DFT results

ordered Mo$_{0.5}$W$_{0.5}$O$_{3}$ (space group No. 99), +3% [100] uniaxial strain; GGA-PBE; mean atomic volume 14.4 Å³/atom
KScNb$_{2}$O$_{6}$ (space group No. 38); MACE-MPA-0 (machine-learned potential); mean atomic volume 13.5 Å³/atom
CdHgTe2 (space group P-6m2), started as P-6m2; GGA-PBE; average v$_{F}$ 2.782 10⁵ m/s
HfZrO4 (space group Pmmn), -1% biaxial strain in the (001) plane; vdW-DF-cx (remark: doubtful); m$_{h}$* (harmonic average over directions) 1.191 m₀
RbNiRhF6 (space group Imma); PBE+U; mean atomic volume 15.7 Å³/atom
CaCdZn10 (space group P6/mmm), +1.2% uniaxial strain along [11-20]; GGA-PBE; electronic DOS in a window of about ±0.4 eV centered on the Fermi energy 0.364 states/eV per atom; uniaxial stress (tension positive) 0.024 GPa
ordered AlP$_{0.5}$Sb$_{0.5}$ (space group No. 160), -1.5% equibiaxial strain in (10-10); GGA-PBEsol; strain energy 4.694 meV/atom; avg. in-plane stress (+ = tension) -2.027 GPa
B$_{2}$NP (space group No. 187); LDA (remark: doubtful); elastic stiffness coefficient c$_{44}$ 10.08 GPa; Poisson's ratio (Voigt–Reuss–Hill average) 0.276
ordered Hf$_{0.25}$Ti$_{0.75}$Si (space group No. 6), Pm-ordered, unlike-pair fraction 30%; GGA-PBE; mean atomic volume 15.6 Å³/atom
Sc6InAlN8 (space group Pmmm); GGA-PBEsol; calculated E$_{g}$ (direct) 0.463 eV
SrZn$_{3}$O$_{4}$ (space group No. 166); GGA-PBE; mean atomic volume 11.6 Å³/atom
KIr$_{4}$O$_{8}$ (space group No. 87), -1% [001] uniaxial strain; GGA-PBE; mean atomic volume 12.5 Å³/atom [experiment: unstrained KIr4O8 (I4/m): volume = 12.23 Å³/atom (110 K, diffraction)]
CdGa$_{2}$SnO$_{6}$ (space group No. 164), +1% equibiaxial strain in (0001); CHGNet 0.3.0+D3(BJ) (machine-learned potential); strain energy 0.788 meV/atom; avg. in-plane stress (+ = tension) 0.962 GPa
rock-salt ScN (space group Fm-3m); WC; longitudinal sound speed in the polycrystalline material 9.993 km s⁻¹; polycrystalline transverse sound velocity 6.190 km s⁻¹; Debye temperature from elastic constants 910.0 K [experiment: Debye temperature = 721 K]
K$_{2}$CdZnP$_{2}$ (space group No. 187); GGA-PBEsol; theoretical density 3.438 g cm⁻³; mean NN distance 2.778 Å; unit-cell parameter a 4.217 Å; c-axis length 9.975 Å; mean distance between the phosphorus site and the 3 closest atoms 2.434 Å
TaWRu (space group No. 156); r²SCAN; calculated VBM–CBM gap 0.00 eV